DFT results

formula; space group; system; method; result; experiment
tetragonal V5Ge3; I4/mcm, No. 140; no spin; r²SCAN; bulk modulus B_0 190 GPa; -
Pb4Hf3TiO12; Pm; -; HSE; calculated SOC-corrected band gap 3.62 eV; -
rhombohedral Ba3W2O9; R-3c, No. 167; -; HSE; "calculated direct band gap 5.18 eV; calculated SOC-corrected band gap 5.09 eV; D_calc 7.31 g/cm^3; decomposition energy (negative if stable) 11 meV per atom"; -
tetragonal AgCuCdGeSe4; I-4, No. 82; -; r²SCAN+rVV10; "D_calc 5.75 g/cm^3; decomposition energy (negative if stable) 13 meV per atom; cohesive energy of the solid 3.31 eV per atom"; -
monoclinic LaBi5O9; Cm, No. 8; -; r²SCAN+rVV10; cell volume per atom 16.5 Å3/atom; -
orthorhombic BaIrIn2; Cmcm, No. 63; -; r²SCAN; bulk modulus B_0 51 GPa; -
MoSi2-type TaNi2; -; -; r²SCAN; cell volume per atom 12.9 Å3/atom; volume = 13.23 Å³/atom (diffraction)
pyrochlore Sc2Si2O7; -; -; r²SCAN; "modulus of rigidity (G) 165 GPa; E-modulus 410 GPa"; Sc2Si2O7 (beta (type C), C2/m): Young's modulus = 229 GPa (ceramic, 300 K, nanoindentation)
orthorhombic Ba4Fe4O11; Cmmm, No. 65; -; r²SCAN; "D_calc 6.27 g/cm^3; decomposition energy (negative if stable) 24 meV per atom; cohesive energy of the solid 5.33 eV per atom"; -
NaPrTe2; Fd-3m; -; r²SCAN+rVV10; formation energy from the elements -1.58 eV per atom; -
In2S3; R-3c; -; r²SCAN+rVV10; calculated E_g 1.07 eV; In2S3 (β, I41/amd): band gap = 2.0 eV
tetragonal Sc2CuSb4; P-4m2, No. 115; -; r²SCAN+rVV10; cell volume per atom 22.8 Å3/atom; -